{"compound": "ordered Mg0.5Zn0.5S0.875Se0.125", "space_group": "Pm, #6", "system": "Cl_S defect (site 5 of 7), sublattice concentration 1/14", "method": "LDA", "remark": "doubtful: the moment doesn't fit the electron count, so bands are partly filled on this k-mesh", "net magnetic moment of the simulation cell (spin only) [Bohr magnetons]": 0.569, "largest local spin magnetic moment μ_spin [Bohr magnetons]": 0.088}
{"compound": "SrMg2Rh", "space_group": "R3m", "method": "r2SCAN", "electronic density of states near the Fermi level (within about 0.2 eV) [states/eV per atom]": 0.455, "average Fermi velocity [10⁵ m/s]": 5.353}
{"compound": "orthorhombic TlO4Cl", "space_group": "Pnma", "method": "r²SCAN+rVV10", "mean atomic volume [Å3/atom]": 15.9, "observed": "volume 17.02 Å³/atom (diffraction)"}
{"compound": "SrY2S3 (11-20)", "space_group": "P-3m1, #164", "system": "thickness t = 4.0 Å", "method": "PBEsol", "surface energy per unit area [J m-2]": 1.03}
{"compound": "Ti3Rh2Pd", "space_group": "P4/mmm, #123", "method": "MACE-MPA-0 (machine-learned potential)", "softest optical mode frequency at q = 0 (negative if unstable) [1/cm]": 66.30}
{"compound": "KC2N2I", "space_group": "C2/m, #12", "system": "V_K^{×} defect, 24-atom supercell", "method": "LDA", "remark": "doubtful: the moment doesn't fit the electron count, so bands are partly filled on this k-mesh", "net magnetic moment of the simulation cell (spin only) [Bohr magnetons]": 0.787, "largest local spin magnetic moment μ_spin [Bohr magnetons]": 0.208}
{"compound": "Ba5Bi2O2", "space_group": "P4/mmm", "system": "neutral Ba vacancy (13-fold site), 36-atom cell", "method": "r²SCAN+rVV10", "largest local spin magnetic moment μ_spin [Bohr magnetons]": 0.000}
{"compound": "Au3In", "space_group": "Pmmn", "system": "(001) surface, 20.5 Å film", "method": "r2SCAN", "electronic density of states near the Fermi level (within about 0.2 eV) [states/eV per atom]": 0.284}
{"compound": "Sb2Se2Te", "space_group": "R3m, #160", "system": "Zr_Sb defect (next to 6 Se), sublattice concentration 1/14", "method": "MACE-MPA-0 (machine-learned potential)", "remark": "doubtful: it includes the strain energy of another functional's geometry", "energy of substitution [eV]": -2.59}
{"compound": "Ra2AuO3 (001)", "space_group": "Immm, #71", "system": "thickness t = 20.1 Å", "method": "HSE06", "WF [eV]": 1.34}
{"compound": "TaTe2 (tantalum ditelluride)", "space_group": "R3m, #160", "system": "freestanding sheet, 3-layer", "method": "HSE06+D3(BJ)", "calculated band gap Eg [eV]": 0.00, "observed": "bulk TaTe2 (C2/m): band gap 0 eV (metallic, no gap)"}
{"compound": "Rb4IrO4", "space_group": "C2/m, #12", "method": "r²SCAN+rVV10", "largest local spin magnetic moment μ_spin [Bohr magnetons]": 1.353}
{"compound": "Ru2Al3", "space_group": "I4/mmm, #139", "system": "Co_Al defect (next to 6 Al and 8 Ru), sublattice concentration 1/15", "method": "PBEsol", "energy of substitution [eV]": 2.16}
{"compound": "beta-tungsten monoboride", "system": "Ti_W defect, sublattice concentration 1/14", "method": "mBEEF", "remark": "doubtful: it includes the strain energy of another functional's geometry", "energy of substitution [eV]": -2.18}
{"compound": "NiZn6", "space_group": "Cmcm, #63", "system": "V_Zn^{×} defect (next to 2 Ni and 7 Zn), 28-atom host supercell, Ni-rich regime", "method": "HSE06", "remark": "doubtful: it includes the strain energy of another functional's geometry", "energy of formation [eV]": 1.19}
{"compound": "Sr2Ni3 (11-20)", "space_group": "P-3m1, #164", "system": "thickness t = 8.1 Å", "method": "PBEsol", "surface energy per unit area [J m-2]": 1.03}